According to DFT (r2SCAN), FePt3Ni3 (R3m, no. 160) has a total magnetic moment per atom of 0.87 μB/atom.
At the PET-OMat-S (machine-learned potential) level, AgTl5 (I4/mcm, no. 140) shows a bulk modulus B_0 of 25 GPa.
According to DFT (LDA), Ti6NiAs2 (P-62m, no. 189) has an electronic DOS in a window of about ±0.2 eV centered on the Fermi energy of 0.824 states/eV per atom.
According to DFT (r2SCAN), ZrNbCAs (P-3m1, no. 164) (ordered, space group P-3m1, 10% unlike pairs) has a mean atomic volume of 15.3 Å³ per atom.
At the vdW-DF level, ordered Ge0.5Si0.5C (Pmm2, no. 25) shows a calculated energy band gap of 0.00 eV.
At the DFT (LDA) level, a sheet of CdSnSeTe (+2% biaxial strain in its plane) shows a strain energy of 3.647 meV atom⁻¹ and an average in-plane stress (tensile positive) of 0.846 N/m.
According to hybrid DFT (HSE06), Sb4MnSe8 (R-3m, no. 166) has a total magnetic moment per atom of 0.32 μB/atom.
According to MACE-MPA-0 (machine-learned potential), Re3ZrS4Te4 (R3m, no. 160) (remark: without LO-TO splitting) has a maximum zone-center phonon frequency (no LO-TO splitting) of 387 cm⁻¹.
In the lab, C5H13Cl3N2Zn (P21) shows a volume of 11.21 Å³/atom (293 K, diffraction). According to PET-MAD-S 1.6+D3(BJ) (machine-learned potential), C5H13Cl3N2Zn (P21, no. 4) has a mean atomic volume of 10.8 Å³ per atom.
At the DFT (PBEsol) level, ordered Mg0.8Cd0.2Se0.4Te0.6 (R3m, no. 160) shows a conduction-band effective mass of 0.16 m_0.
According to DFT (PBEsol), TaWMo2Co12 (P-6m2, no. 187) (+2% (0001) biaxial strain) has a mean atomic volume of 11.5 Å³ per atom.
At the DFT (PBEsol) level, CSi5 (C222) (+4.5% biaxial strain in the (010) plane) shows a mean atomic volume of 17.0 Å³ per atom.